L12 TiAl3 (Pm-3m) by DFT (r2SCAN) (remark: metallic, and in good metals electrons carry most of the heat) → electronic thermal conductivity from the Wiedemann–Franz law at 300 K 68 W/(m·K), Pugh's ratio B/G 1.47, longitudinal speed of sound 8.00 km s⁻¹, transverse sound velocity 4.77 km s⁻¹, average sound velocity 5.28 km s⁻¹, T_Debye 631 K, κ_min 1.6 W/(m·K) [measured: TiAl3 (I4/mmm): Debye temperature 681 K (single crystal, 295 K, from elastic constants, ultrasonic velocities)]
La2Rh3In (R-3m) by DFT (r2SCAN) → ρλ figure of merit along the worst transport axis 22.7 ×10⁻¹⁶ Ω m²